First-principles data

[rMGGAC] CdZnO2 (P-4m2), neutral O vacancy (next to 4 Cd), 32-atom cell: calculated widest gap near the Fermi level = 1.310 eV, calculated gap between filled and empty levels = 1.310 eV
[rVV10] Ge1 S2 (#137): calculated widest gap near the Fermi level = 0.743 eV, calculated gap between filled and empty levels = 0.743 eV [observed: Ge1 S2 (phase not stated): band gap 3.4 eV]
[HSE06] Ge2 Si1 (#164), substitutional phosphorus impurity at the silicon site (next to 3 Ge and 1 Si), 1/12 substitution: calculated widest gap near the Fermi level = 0.667 eV, calculated gap between filled and empty levels = 0.000 eV
[HSE06] Cs2GeSe3 (C2/m), I substituting for Se (site 1 of 3), 1 in 18: calculated widest gap near the Fermi level = 1.503 eV, calculated gap between filled and empty levels = 0.687 eV, net spin moment of the cell = 1 μB, largest spin moment on one atom = 0.123 μB
[r2SCAN+rVV10] Li2 Mn1 O6 Te1 (#146), substitutional niobium impurity at the tellurium site, 1/4 substitution: calculated widest gap near the Fermi level = 1.530 eV, calculated gap between filled and empty levels = 0.000 eV
[r2SCAN0] fergusonite YNbO4 (C2/c): calculated widest gap near the Fermi level = 6.384 eV, calculated gap between filled and empty levels = 6.384 eV [observed: band gap 4.1 eV (powder, absorption edge and luminescence excitation)]
[r2SCAN+rVV10] Ca1 O6 Te1 Zn2 (#146), substitutional aluminum impurity at the zinc site (site 1 of 2), 1/8 substitution: calculated widest gap near the Fermi level = 2.310 eV, calculated gap between filled and empty levels = 0.000 eV
[r2SCAN] MgPb4Se5 (C2/m), neutral Se vacancy (site 3 of 3), 30-atom cell: calculated widest gap near the Fermi level = 0.412 eV, calculated gap between filled and empty levels = 0.312 eV
[r2SCAN] Cd1 Mg2 Se5 Zn2 (#119), neutral selenium monovacancy (next to 2 Cd and 2 Zn), 30-site supercell: calculated widest gap near the Fermi level = 2.030 eV, calculated gap between filled and empty levels = 2.030 eV
[PBEsol] Ba2 Fe1 O6 Sc1 (#225), neutral interstitial oxygen, 40-site supercell (remark: not the ground state): calculated widest gap near the Fermi level = 0.246 eV, calculated gap between filled and empty levels = 0.246 eV
[HSE06] Ag4 O4 S1 Te1 (#198): calculated widest gap near the Fermi level = 1.819 eV, calculated gap between filled and empty levels = 1.819 eV
[HSE06+D3] LiH3NI (P21), Ni substituting for Li, 1 in 12: calculated widest gap near the Fermi level = 3.105 eV, calculated gap between filled and empty levels = 3.105 eV, net spin moment of the cell = 1 μB, largest spin moment on one atom = 0.935 μB
[HSE06] Al3 In4 P5 Sb2 (#8), substitutional gallium impurity at the aluminum site (site 3 of 3), Ga doping level: 11.1%: calculated widest gap near the Fermi level = 1.195 eV, calculated gap between filled and empty levels = 1.195 eV
[HSE06] fluorite-type BaF2, substitutional lutetium impurity at the barium site, 1/8 substitution: calculated widest gap near the Fermi level = 7.040 eV, calculated gap between filled and empty levels = 0.972 eV, net spin moment of the cell = 1 μB, largest spin moment on one atom = 0.022 μB [observed: undoped BaF2 (Fm-3m): band gap 10.6 eV (probably a direct gap, at 298 K, by two-photon absorption)]
[r2SCANh] MgVSiO5 (Cc) (remark: doubtful): calculated widest gap near the Fermi level = 2.174 eV
[HSE06] Ga2 S1 Se3 Zn1 (#1), substitutional gold impurity at the zinc site, 1/5 substitution (remark: doubtful: a missing or small moment may come from starting with too little spin, or none): calculated widest gap near the Fermi level = 2.084 eV, calculated gap between filled and empty levels = 0.000 eV
[r2SCAN] epsilon-InSe (#187): calculated widest gap near the Fermi level = 0.834 eV, calculated gap between filled and empty levels = 0.834 eV [observed: band gap 1.31 eV (4 K, near-band-edge photoluminescence peak)]
[HSE06] Ge13 Sn1 (#160): calculated widest gap near the Fermi level = 0.217 eV, calculated gap between filled and empty levels = 0.217 eV
[PBEsol] K2Cu3Se4O12 (P-1), P substituting for O (site 5 of 6), 1 in 24 (remark: doubtful: the moment doesn't fit the electron count, so bands are partly filled on this k-mesh): calculated widest gap near the Fermi level = 1.630 eV, calculated gap between filled and empty levels = 0.000 eV
[DD-r2SCANH] Al4P3As (Pmm2), neutral As vacancy, 32-atom cell (remark: doubtful): calculated widest gap near the Fermi level = 0.825 eV
[RS-DDH] Al6 In1 Sb7 (#160): calculated widest gap near the Fermi level = 1.359 eV, calculated gap between filled and empty levels = 1.359 eV
[HSE06] Mg1 O6 Sr2 Te1 (#12), substitutional bismuth impurity at the strontium site, 1/6 substitution: calculated widest gap near the Fermi level = 3.181 eV, calculated gap between filled and empty levels = 0.000 eV
[HSE06] Cd2 Pb6 Se1 Te7 (#6): calculated widest gap near the Fermi level = 0.812 eV, calculated gap between filled and empty levels = 0.812 eV
[PBEsol] K1 Na1 O6 Ta2 (#38), neutral sodium-on-potassium antisite defect, 40-site supercell: calculated widest gap near the Fermi level = 2.280 eV, calculated gap between filled and empty levels = 2.280 eV